Simulation summary

compound & symmetry & case & experiment & functional & volume [Å³ per atom] \\
\hline
Zn$_{2}$SeTe & R3m, rhombohedral & - & - & Stillinger-Weber (force field) & 25.6 \\
NiCuSn$_{2}$ & Pmma, orthorhombic & - & - & GGA-PBEsol & 17.4 \\
Ga2AlAs3 & Imm2 & - & - & GGA-PBE & 23.6 \\
rhodochrosite (MnCO3) & R-3c & +1% uniaxial strain along [11-20] & unstrained MnCO3 (R-3c): volume = 10.32 Å³/atom (diffraction) & PET-OMat-S (machine-learned potential) & 10.8 \\